DFT results

compound	space group	measured	functional	remark	result
monoclinic Ba3B6O11(OH)2	Pc, no. 7	-	HSE	-	computed smallest direct band-gap energy Eg,dir 6.61 eV; bandgap calculated with spin–orbit coupling (SOC) 6.61 eV
C17H17NO4Zn	C2	-	HSE	-	computed smallest direct band-gap energy Eg,dir 5.15 eV; bandgap calculated with spin–orbit coupling (SOC) 5.14 eV
trigonal Li2EuSiO4	P3_121, no. 152	-	HSE	-	computed smallest direct band-gap energy Eg,dir 2.40 eV
monoclinic K2InGaBr4	P2/m, no. 10	-	r2SCAN+rVV10	-	computed smallest direct band-gap energy Eg,dir 2.83 eV
rhombohedral YBiTe3	R3m, no. 160	-	HSE	-	computed smallest direct band-gap energy Eg,dir 1.41 eV; bandgap calculated with spin–orbit coupling (SOC) 0.13 eV; computed minimum direct band gap with spin-orbit coupling 0.13 eV
rhombohedral K3Y3TiS8	R-3m, no. 166	-	r2SCAN+rVV10	-	computed smallest direct band-gap energy Eg,dir 1.53 eV
monoclinic NiSbO2I	P2_1/m, no. 11	-	HSE	-	computed smallest direct band-gap energy Eg,dir 2.12 eV; bandgap calculated with spin–orbit coupling (SOC) 1.94 eV
RbPb2PuCl8	Pmmm	-	HSE	-	computed smallest direct band-gap energy Eg,dir 3.49 eV
monoclinic C14H18Cl2N2O2Pd	P2_1/c, no. 14	-	HSE	-	computed smallest direct band-gap energy Eg,dir 3.51 eV; bandgap calculated with spin–orbit coupling (SOC) 3.27 eV
monoclinic LiGa(NH2)4	P2_1/c, no. 14	-	HSE	-	computed smallest direct band-gap energy Eg,dir 4.80 eV; bandgap calculated with spin–orbit coupling (SOC) 4.80 eV
orthorhombic FrZnGaF6	Imma, no. 74	-	HSE	-	computed smallest direct band-gap energy Eg,dir 6.36 eV; bandgap calculated with spin–orbit coupling (SOC) 6.36 eV; computed minimum direct band gap with spin-orbit coupling 6.36 eV
triclinic Sr2CoOsO6	P-1, no. 2	-	HSE	-	computed smallest direct band-gap energy Eg,dir 1.22 eV
monoclinic Rb2Nd2NpS6	C2/m, no. 12	-	HSE	4f levels left out	computed smallest direct band-gap energy Eg,dir 2.96 eV
orthorhombic Sr2HgAsP	Cmc2_1, no. 36	-	HSE	-	computed smallest direct band-gap energy Eg,dir 0.84 eV; bandgap calculated with spin–orbit coupling (SOC) 0.83 eV; computed minimum direct band gap with spin-orbit coupling 0.83 eV
monoclinic Na3AgPu2Se6	C2/m, no. 12	-	HSE	-	computed smallest direct band-gap energy Eg,dir 1.00 eV
monoclinic C12H14AgN3O3S	Pc, no. 7	-	HSE	-	computed smallest direct band-gap energy Eg,dir 2.79 eV; bandgap calculated with spin–orbit coupling (SOC) 2.78 eV
tetragonal Li2HgI4	I-42m, no. 121	-	HSE	-	computed smallest direct band-gap energy Eg,dir 3.02 eV; bandgap calculated with spin–orbit coupling (SOC) 2.69 eV; computed minimum direct band gap with spin-orbit coupling 2.69 eV
orthorhombic CsPu2Cl7	Cmmm, no. 65	-	r2SCAN+rVV10	-	computed smallest direct band-gap energy Eg,dir 0.97 eV; bandgap calculated with spin–orbit coupling (SOC) 0.67 eV
triclinic C12H13N3O3	P-1, no. 2	-	HSE	-	computed smallest direct band-gap energy Eg,dir 2.35 eV; bandgap calculated with spin–orbit coupling (SOC) 2.30 eV
triclinic C6H18Cl4N2Pd	P-1, no. 2	-	r2SCAN+rVV10	-	computed smallest direct band-gap energy Eg,dir 1.62 eV
Na2In2GeS6	Cc	band gap = 3.17 eV (powder, 298 K, UV-vis diffuse reflectance)	HSE	-	computed smallest direct band-gap energy Eg,dir 3.39 eV; bandgap calculated with spin–orbit coupling (SOC) 3.38 eV
CsFeScTe3	P21/m	-	HSE	-	computed smallest direct band-gap energy Eg,dir 1.08 eV; bandgap calculated with spin–orbit coupling (SOC) 1.02 eV
monoclinic Ni(NH3)2C2O4	C2/c, no. 15	-	HSE	-	computed smallest direct band-gap energy Eg,dir 4.45 eV
monoclinic CaNi2O4	C2/m, no. 12	-	HSE	-	computed smallest direct band-gap energy Eg,dir 1.88 eV